Comparing methods with experiment: volume

BaCeI4 (C2/c)
- calculated, r²SCAN+U: 42.34 Å³/atom
- measured: 40.05 Å³/atom (diffraction)

MoNi3 (Pmmn)
- calculated, LDA: 11.15 Å³/atom
- calculated, optPBE-vdW: 12 Å³/atom
- calculated, AM05: 11.29 Å³/atom
- calculated, PBE: 11.89 Å³/atom
- calculated, PET-OMAD-S (machine-learned potential): 11.44 Å³/atom
- calculated, HSE06: 11.43 Å³/atom
- calculated, PBEsol: 11.42 Å³/atom
- calculated, r2SCAN: 11.54 Å³/atom
- measured: 11.90 Å³/atom (diffraction)

Na3HoCl6 (P21/c)
- calculated, r²SCAN+rVV10: 24 Å³/atom
- calculated, PET-OMat-S (machine-learned potential): 26.02 Å³/atom
- calculated, PET-OMat-S+D3(BJ) (machine-learned potential): 24.29 Å³/atom
- calculated, PBEsol: 24.62 Å³/atom
- measured: 25.39 Å³/atom (293 K, diffraction)

SrBi2O6 (P-31m)
- calculated, PBE0: 15.92 Å³/atom
- calculated, r2SCAN: 16.04 Å³/atom
- calculated, MACE-MPA-0 (machine-learned potential): 16.83 Å³/atom
- calculated, r²SCAN+rVV10: 15.78 Å³/atom
- calculated, PBEsol: 16.01 Å³/atom
- calculated, LDA: 15.38 Å³/atom
- calculated, PBE: 16.64 Å³/atom
- calculated, HSE06+D3: 15.38 Å³/atom
- measured: 15.77 Å³/atom (diffraction)

C6H4N2O6 (P21/c)
- calculated, r²SCAN+rVV10: 9.6 Å³/atom
- measured: 10.29 Å³/atom (293 K, diffraction)

SnP3 (R-3m)
- calculated, SevenNet-l3i5 (machine-learned potential): 21.68 Å³/atom
- calculated, r2SCAN: 21.26 Å³/atom
- calculated, WC: 20.46 Å³/atom
- calculated, optB86b-vdW: 20.99 Å³/atom
- calculated, PET-OMat-S (machine-learned potential): 21.45 Å³/atom
- calculated, PBE: 21.63 Å³/atom
- calculated, PBEsol: 20.21 Å³/atom
- calculated, LDA: 19.66 Å³/atom
- measured: 20.65 Å³/atom (diffraction)

CuAu-type MnRh
- calculated, MACE-MPA-0 (machine-learned potential): 14.15 Å³/atom
- calculated, PBE: 13.35 Å³/atom
- calculated, r2SCAN: 13.82 Å³/atom
- calculated, r²SCAN+rVV10: 13.66 Å³/atom
- calculated, HSE12: 14.71 Å³/atom
- calculated, HSE06: 14.66 Å³/atom
- calculated, LDA: 11.97 Å³/atom
- calculated, PBEsol: 12.69 Å³/atom
- measured: 13.75 Å³/atom (diffraction)

Na3OsO4(OH)2 (P21/m)
- calculated, r2SCAN: 11.45 Å³/atom
- measured: 11.71 Å³/atom (293 K, diffraction)

K7(P6O18)(NO3)·H2O (P1)
- calculated, r2SCAN: 14.65 Å³/atom
- measured: 14.69 Å³/atom (diffraction)

Na3InP2 (P21/c)
- calculated, r2SCAN: 21.94 Å³/atom
- measured: 22.15 Å³/atom (diffraction)

C18H8B2N4S4 (P-1)
- calculated, r²SCAN+rVV10: 12.45 Å³/atom
- measured: 13.07 Å³/atom (173 K, diffraction)

C6H6CeNO8S (P-1)
- calculated, r²SCAN+rVV10: 10.41 Å³/atom
- measured: 10.69 Å³/atom (293 K, diffraction)